DFT results

Calculations on a sheet of BiSbSeTe2 (P2/m) (1 layer) with HSE06 yield a calculated band gap E$_g$ of 1.1 eV.

Calculations on a thin film exposing the (110) face of TiO$_2$ (thickness ≈ 12 Å) with HSEsol yield a calculated band gap E$_g$ of 3.8 eV.

With PBE, we obtain for the (10$\bar{1}$0) surface plane of hexagonal CdCsBr$_3$ (P6$_3$/mmc) (19.8 Å slab) a calculated band gap E$_g$ of 3.0 eV. Measurements on bulk CdCsBr3 (P63/mmc) find an optical gap of 4.1 eV (experimental value quoted from earlier work).

With LDA (VWN), we obtain for a 2D sheet of rhombohedral SnSb$_2$Te$_4$ (R$\bar{3}$m) (1-layer) a calculated band gap E$_g$ of 0.6 eV.